With DFT-r2SCAN, we obtain for MgAl2Si2 [P42/nmc] a computed E_g (direct) of 0.13 eV. Calculations on AgMg2F6 [P42/mnm] with DFT-HSE06 yield a computed E_g (direct) of 2.62 eV, a mass per unit volume of 4.11 g/cc and an energy above the lowest-energy combination of other phases of 47 meV/atom. With DFT-HSE06, we obtain for cubic ordered GaAs0.25P0.75 [P-43m, cubic] a computed E_g (direct) of 1.95 eV, a mass per unit volume of 4.42 g/cc and an energy above the lowest-energy combination of other phases of 8 meV/atom. With r2SCAN+rVV10, we obtain for orthorhombic Zn2Al2PN5 [Cmc21, orthorhombic] a computed E_g (direct) of 3.78 eV. With r2SCAN+U, we obtain for triclinic NaCoTaO4 [P1, triclinic] a computed E_g (direct) of 2.78 eV. Calculations on tetragonal Cu2Au2O3 [I41/amd, tetragonal] with r2SCAN+rVV10 yield a computed E_g (direct) of 0.55 eV. Calculations on orthorhombic ZrMoO5 [P212121, orthorhombic] with r2SCAN+rVV10 yield a computed E_g (direct) of 3.49 eV. Calculations on monoclinic SrCoMoN3 [P21/c, monoclinic] with DFT-r2SCAN yield a computed E_g (direct) of 0.38 eV. With DFT-HSE06, we obtain for orthorhombic KBa2Mn2As3 [Cmcm, orthorhombic] a computed E_g (direct) of 1.27 eV. With DFT-HSE06, we obtain for orthorhombic PbBi2MgO8 [Imm2, orthorhombic] a computed E_g (direct) of 0.54 eV. With DFT-HSE06, we obtain for hexagonal Mg2V3O8 [P63mc, hexagonal] a computed E_g (direct) of 2.41 eV, a mass per unit volume of 4.01 g/cc and an energy above the lowest-energy combination of other phases of 74 meV/atom. Calculations on trigonal Be4AlO4N [P3m1, trigonal] with DFT-HSE06 yield a computed E_g (direct) of 6.99 eV. Calculations on rhombohedral GaAlO3 [R32, rhombohedral] with DFT-HSE06 yield a computed E_g (direct) of 6.18 eV. As measured, GaAlO3 (alloy, R-3c) has a band gap of 6.45 eV (film, XPS energy-loss onset). Calculations on orthorhombic NbO(SeO3)F [P212121, orthorhombic] with r2SCAN+rVV10 yield a computed E_g (direct) of 3.12 eV. Calculations on alpha-tricalcium dinitride with r2SCANh yield a computed E_g (direct) of 2.14 eV, a mass per unit volume of 2.66 g/cc and an energy above the lowest-energy combination of other phases of -65 meV/atom. Experimentally, it has a band gap of 1.55 eV (α, anti-bixbyite) and a density of 2.64 g/cm³ (cubic). With DFT-r2SCAN, we obtain for monoclinic ZnHfO3 [Pc, monoclinic] a computed E_g (direct) of 1.79 eV.